r2SCAN predicts that TaNbO5 (space group Pm) has a mean atomic volume of 13.8 Å^3/atom. PBEsol gives lanthanum antimonide (space group P4/mmm, tetragonal) a mean atomic volume of 29.0 Å^3/atom. In the lab, LaSb (Fm-3m) shows a volume of 34.17 Å³/atom (diffraction). r2SCAN predicts that WTa4 (space group C2/m) has a mean atomic volume of 17.6 Å^3/atom. PBEsol predicts that Sc2YS (space group R-3m, rhombohedral) has a mean atomic volume of 22.9 Å^3/atom. MEAM (force field) predicts that NiPt (space group Amm2, orthorhombic) has a mean atomic volume of 13.1 Å^3/atom. SevenNet-0+D3(BJ) (machine-learned potential) gives NaHfPO5 (space group C2/c, monoclinic) a mean atomic volume of 12.6 Å^3/atom. r2SCAN+rVV10 predicts that PtSnMoSe6 (space group P3m1, trigonal) has a mean atomic volume of 23.0 Å^3/atom. SevenNet-l3i5 (machine-learned potential) gives Ba2LaRuO6 (space group R-3) (-1.6% uniaxial strain along [1-100]) a mean atomic volume of 16.1 Å^3/atom. When unstrained Ba2LaRuO6 (P-1) is measured, the volume is 15.59 Å³/atom (diffraction). HSE06 gives Cu4SiGeTe6 (space group Cm, monoclinic) (-1.6% isotropic strain within the (100) plane) a mean atomic volume of 26.1 Å^3/atom. PBEsol predicts that RbLi3S2 (space group C2/m, monoclinic) (+2.25% isotropic strain within the (100) plane) has a mean atomic volume of 20.9 Å^3/atom. r2SCAN+D3(BJ)-ATM predicts that CFN (space group Pmmn, orthorhombic) has a mean atomic volume of 17.1 Å^3/atom. MACE-MPA-0 (machine-learned potential) predicts that Fe5Ni2 (space group C2/m, monoclinic) has a mean atomic volume of 11.7 Å^3/atom. rev-vdW-DF2 gives NbMoTe4 (space group P-3m1) (+2% biaxial strain in the (0001) plane) a mean atomic volume of 26.7 Å^3/atom. BEEF-vdW gives α-O (space group C2/m) (+2% uniaxial strain along [010]) a mean atomic volume of 18.6 Å^3/atom. HSE06 gives SrScAg2Ga2 (space group P-3m1, trigonal) (+2.25% axial strain in the [0001] direction) a mean atomic volume of 22.9 Å^3/atom. PET-MAD-S 1.6 (machine-learned potential) gives HgPbSSe (space group P2/m) (at 6 GPa) a mean atomic volume of 23.1 Å^3/atom. PET-MAD-S 1.6 (machine-learned potential) gives Sn5Ge3Si2 (space group Imm2, orthorhombic) a mean atomic volume of 28.3 Å^3/atom. PBEsol gives Zr6TiV3Ag2 (space group I4mm, tetragonal) (remark: doubtful) a mean atomic volume of 18.6 Å^3/atom. PBEsol gives Ba2ZnBi2 (space group Ibam, orthorhombic) (+1.2% axial strain in the [010] direction) a mean atomic volume of 36.6 Å^3/atom. Measurements on unstrained Ba2ZnBi2 (Ibam) find a volume of 36.96 Å³/atom (200 K, diffraction). PET-MAD-S 1.6 (machine-learned potential) gives YPd6Sb (space group P4/mmm, tetragonal) (-1.2% axial strain in the [001] direction) a mean atomic volume of 16.7 Å^3/atom. r2SCAN gives Pb2SnO4 (space group I4/mmm) a mean atomic volume of 15.2 Å^3/atom. mBEEF gives CuZrP2 (space group P4/nmm, tetragonal) (external pressure of 3 GPa) a mean atomic volume of 14.6 Å^3/atom. rev-vdW-DF2 gives TeAsBr (space group P2_1/m, monoclinic) a mean atomic volume of 29.4 Å^3/atom. PBEsol predicts that Al5P2As2Sb (space group C2) has a mean atomic volume of 23.0 Å^3/atom.